Computed values

## ZrS (P63/mmc)
LAK results
cell volume per atom: 18.3 Å³ per atom
observed: ZrS (P4/nmm): volume 19.88 Å³/atom (diffraction)

## Mn2SeTe (P-6m2), +1.2% biaxial strain in the (0001) plane
PBEsol results
remark: doubtful
N(E) within ~0.2 eV of E_F: 0.090 states/eV per atom

## Ho2MnGa10 (I4/mmm)
PBE results
formation energy per atom: -0.28 eV per atom

## 1T-SnSSe, pressure: 1 GPa
PBE0@PBE results
computed lowest direct bandgap: 2.565 eV

## LiPd2FeO4 (C2/m), under biaxial strain of +3% in the (010) plane, other dimensions fixed
PBE results
computed band gap: 0.00 eV

## TaNbCo4 (P-3m1), -2% biaxial strain in the (0001) plane
PBE results
a-axis lattice constant: 4.672 Å
c-axis length: 7.851 Å
mass per unit volume: 11.40 g cm⁻³
average nearest-neighbor distance: 2.473 Å
minimum first-shell coordination distance d_min of Co: 2.324 Å
distance from cobalt to the furthest atom in its first coordination sphere: 2.391 Å

## Mg4SnSiO8 (P2/m), pressure: 6 GPa
rigid-ion Morse (force field) results
cell volume per atom: 9.9 Å³ per atom

## cubic BaTiO3
LDA results
VRH shear modulus G: 124.6 GPa
E_VRH: 308.0 GPa
second-order elastic constant C11: 348.6 GPa
second-order elastic constant C12: 117.7 GPa
second-order elastic constant C44: 131.0 GPa
observed: Young's modulus 120 GPa (cubic, ceramic, above Tc), C11 214 GPa (cubic), C12 140 GPa (cubic), C44 108 GPa (cubic, single crystal, paraelectric phase); BaTiO3 (tetragonal, P4mm): shear modulus 67 GPa (293 K, polycrystal average from single-crystal data)

## NiW3 (Fm-3m)
EAM (force field) results
remark: without LO-TO splitting
maximum zone-center phonon frequency (no LO-TO splitting): 208 cm^-1

## hexagonal-diamond Ge, pressure: 4.5 GPa
PBEsol results
cell volume per atom: 21.5 Å³ per atom
observed: Ge (Fd-3m) at ambient pressure: volume 22.63 Å³/atom (298 K, diffraction)

## LuNi2B2C (I4/mmm), under biaxial strain of +1.2% in the (110) plane
optB88-vdW results
cell volume per atom: 10.8 Å³ per atom

## In4Ga4SSe7 (Pm), +2.4% uniaxial strain along [010]
r2SCAN+D3(BJ) results
cell volume per atom: 26.9 Å³ per atom